DFT results

Formula & Symmetry & System & Method & Result & experiment \\
\hline
Fe3Co4 & R3m & - & r²SCAN & net magnetic moment 2.28 μB/atom & - \\
Sc4PdPt2 & R-3m & - & r²SCAN & calculated band gap with spin-orbit coupling 0.00 eV & - \\
LaRh2IrB & P4/mmm & - & r²SCAN & electrons per atom (filled shells, La 5d) 2.1; band centre from the Fermi level (filled shells, La 5d) -2.86 eV; electrons per atom (filled shells, La 4f) 0.3; band centre from the Fermi level (filled shells, La 4f) -2.03 eV; electrons per atom (filled shells, Rh 4d) 8.2; band centre from the Fermi level (filled shells, Rh 4d) -2.41 eV & - \\
SrLaIn6 & P4/mmm & - & r²SCAN & reflectance (450 nm) 72 %; reflectance (550 nm) 78 %; reflectance (633 nm) 78 %; reflectance (650 nm) 78 % & - \\
FeH10C8O12 & P-1 & - & r²SCAN+U+rVV10 & bulk over shear modulus 1.94; longitudinal sound speed 5.25 km/s; transverse sound speed 2.90 km/s; mean sound speed 3.24 km/s; Debye temperature 463 K; minimum lattice thermal conductivity 1.4 W/(m K) & - \\
C3H18ClLaNO13P3 & Cc & - & r²SCAN & r2SCAN gap without the coupling 6.14 eV & - \\
Sr2PdAu & P21/m & - & r²SCAN & wavelength (dip in reflectance) 490 nm; reflectance (dip in reflectance) 43 % & - \\
NiPt & P2 & - & r²SCAN & formation energy -0.06 eV/atom & NiPt (P4/mmm): formation enthalpy = -19 kJ/mol, or -0.096 eV/atom (298 K, calorimetry) \\
NaTlSr2Br6 & R3 & - & r²SCAN+rVV10 & volume 35.8 Å³/atom & - \\
VSi & P213 & - & r²SCAN & elastic constant (C11) 317 GPa; elastic constant (C12) 126 GPa; elastic constant (C44) 79.3 GPa & - \\
BiAsO3 & P21/c & - & r²SCAN & mean electron effective mass 0.88 m_e & - \\
Ca2Ni4RhSb3 & P-4m2 & - & r²SCAN & volume 18.4 Å³/atom & - \\
Ni2MnGa & I4/mmm & - & r²SCAN & permittivity at 633 nm (ε1) 0.77; permittivity at 633 nm (ε2) 13 & - \\
Mg6Au5Ge & Cmmm & - & r²SCAN & states at the Fermi level per eV per atom of its element (Au 5d) 0.049; states at the Fermi level per eV per atom of its element (Ge 4s) 0.039; states at the Fermi level per eV per atom of its element (Ge 4p) 0.52 & - \\
TiTaCrRu & P4mm & - & r²SCAN & field gradient Vzz (Ru) -2.76 ×10²¹ V/m²; field gradient's asymmetry (Ru) 0.00; quadrupole coupling size (Ru) 30.7 MHz; highest NQR line (Ru) 9.20 MHz & - \\
Zr2O(AsO4)2 & Cmce & - & r²SCAN & volume 14.4 Å³/atom & - \\
ScMn6GaSn5 & P-6m2 & 119Sn Mössbauer spectrum & r²SCAN & mean isomer shift against CaSnO3 or SnO2 1.90 mm/s & - \\
LaBiO2Cl2 & P4mm & - & r²SCAN & calculated least direct gap 3.20 eV; calculated band gap with spin-orbit coupling 2.58 eV & - \\
Pd3In & Pmmn & - & r²SCAN & resistivity times mean free path along worst axis 13.5 ×10⁻¹⁶ Ω m² & - \\
Ag9Au2Sn & P4/mmm & - & r²SCAN & interband ε2 (0.5 eV) 86; interband ε2 (0.75 eV) 44; interband ε2 (1 eV) 26; interband ε2 (1.25 eV) 13; interband ε2 (1.5 eV) 11; interband ε2 (2 eV) 6.6 & - \\
Ca3Co4Ga4 & I-43m & - & r²SCAN & largest spin moment within a sphere 1.37 μB; mean spin splitting in the top 1 eV of filled states 0.077 eV; mean spin splitting in the bottom 1 eV of empty states 0.095 eV; best other order less best altermagnet 4.9 meV per magnetic atom & - \\
InAsF6 & R-3 & - & r²SCAN & field gradient Vzz (In) 0.41 ×10²¹ V/m²; field gradient's asymmetry (In) 0.00; quadrupole coupling size (In) 7.58 MHz; highest NQR line (In) 1.26 MHz; field gradient Vzz (As) -0.37 ×10²¹ V/m²; field gradient's asymmetry (As) 0.00 & - \\
Fe(AsF3)2(AsF6)2 & P21/c & - & r²SCAN+U+rVV10 & gap slope with pressure -72.4 meV/GPa; calculated gap slope with log volume 1.35 eV; calculated least direct gap slope with log volume 1.33 eV; log moment slope with log volume 0.00; hydrostatic bulk modulus 18.6 GPa & - \\
Y4MgAl12 & Im-3m & - & r²SCAN & electrons per atom (filled shells, Y 4d) 2.4; band centre from the Fermi level (filled shells, Y 4d) -2.20 eV; electrons per atom (filled shells, Al 3p) 2.2; band centre from the Fermi level (filled shells, Al 3p) -3.19 eV & - \\
PbMgOsO6 & P312 & 189Os Mössbauer spectrum & r²SCAN & isomer shift against a source of ¹⁸⁹Ir (Os) -2.43 mm/s & - \\
GdSCl & P21/c & - & r²SCAN+rVV10 & energy above hull 1 meV/atom; cohesive energy 5.42 eV/atom; density 4.97 g/cm³ & - \\
Sn3O4 & Pbam & - & r²SCAN & bulk over shear modulus 2.42; longitudinal sound speed 3.24 km/s; transverse sound speed 1.67 km/s; mean sound speed 1.87 km/s; Debye temperature 219 K; minimum lattice thermal conductivity 0.57 W/(m K) & - \\
MnCu5Al2 & P4/mmm & - & r²SCAN & volume 12.5 Å³/atom & - \\
1T-CrSe2 & - & - & r²SCAN+SOC & magnetic anisotropy constant -0.63 MJ/m³; magnetic anisotropy energy -0.24 meV per magnetic atom; spin magnetisation 0.44 T & - \\
LiCuUS3 & Cmcm & - & HSE & calculated band gap 2.13 eV & - \\
TlCu2BrCl2 & P21/m & - & r²SCAN+rVV10 & field gradient Vzz (Br) 17.9 ×10²¹ V/m²; field gradient's asymmetry (Br) 0.38; quadrupole coupling size (Br) 133 MHz; highest NQR line (Br) 68.3 MHz & - \\
Ca3Cu2Ga9 & Immm & - & r²SCAN & unscreened plasma energy of free electrons 3.76 eV; least unscreened plasma energy over polarisations 2.86 eV; lowest plasmon 13.84 eV; plasmonic quality −ε1/ε2 at 633 nm 0.23; sunlight absorbed by an opaque piece 37 %; daylight through a 10 nm film 17 % & - \\